Simulation summary

Na3MoO4Cl (space group P4/nmm)
functional: vdW-DF-cx
lattice parameter a: 7.539 angstrom
lattice parameter c: 5.358 angstrom
measured: a = 7.494, c = 5.341 Å (296 K, diffraction)

AuCu3-type TmPt3
functional: r2SCANh
atomic volume: 16.5 Å³/atom
measured: volume 16.48 Å³/atom (diffraction)

tetragonal strontium copper oxychloride (space group I4/mmm)
functional: HSE06+D3
remark: of the electrons alone, at long wavelengths
RI: 1.96
double refraction: 0.129

orthorhombic palladium disulfide
functional: revPBE+D3
formation energy: -0.31 eV per atom
measured: formation enthalpy -19.4 kcal/mol (298 K)

A15 V3Ge
functional: vdW-DF-cx
site-resolved spin magnetic moment of V: 0.00 μ_B

fayalite (iron orthosilicate)
functional: r2SCAN+U
effective isotropic shear modulus μ: 45.7 GPa
E_iso: 124 GPa
isotropic Poisson ratio ν: 0.351
second-order elastic constant C11: 170 GPa
second-order elastic constant C12: 96.4 GPa
second-order elastic constant C13: 96.3 GPa
measured: shear modulus 50 GPa (fayalite), Young's modulus 141 GPa (296 K, from the bulk modulus and Poisson's ratio measured by Chung), Poisson's ratio 0.336 (olivine, single crystal, 298 K, Hill average of single-crystal constants, resonance)

columbite-type calcium metaniobate
functional: r2SCAN+D4
calculated bandgap: 4.21 eV

Ni2SiO4 (space group Fd-3m)
functional: r2SCAN+D4
lattice parameter a: 8.026 angstrom
measured: a = 8.042 Å (spinel, X-ray powder diffraction)

cotunnite (lead chloride), lattice parameters and atomic positions from r2SCAN+rVV10
functional: CAM-B3LYP
calculated smallest valence-to-conduction band separation at the same k-point: 7.77 eV
measured: band gap 4.86 eV (probably a direct gap, at an unstated temperature, from optical spectra, on microcrystals embedded in NaCl)

monoclinic potassium hydroxide (space group P2_1/c)
functional: HSEsol
atomic volume: 13.1 Å³/atom
measured: volume 14.04 Å³/atom (diffraction)

hexagonal palladium silicide (space group P-62m)
functional: r2SCAN+D3
net spin moment: 0.00 μB per atom

rock-salt vanadium nitride (space group Fm-3m)
functional: PBE+U
effective isotropic shear modulus μ: 142 GPa
E_iso: 350 GPa
isotropic Poisson ratio ν: 0.235
measured: shear modulus 142 GPa (NaCl type), Young's modulus 357 GPa (NaCl type); VN (Fm-3m): Poisson's ratio 0.256 (film, VRH average of measured elastic constants)

spinel Sn3N4 (space group Fd-3m)
functional: HSE06+D3
bulk modulus: 210 GPa
measured: bulk modulus 149 GPa (γ, spinel, equation of state)

LaIn3 (space group Pm-3m)
functional: optB86b-vdW
lattice parameter a: 4.746 angstrom
measured: a = 4.739 Å

monoclinic Ba3Sr2Ti5O15 (space group C2/m)
functional: vdW-DF3-opt2
formation energy: -3.39 eV per atom

orthorhombic K3Cu3Th2S7 (space group Cmcm)
functional: vdW-DF-cx
atomic volume: 23.0 Å³/atom
measured: K3Cu3Th2S7 (Pbcn): volume 23.32 Å³/atom (273 K, diffraction)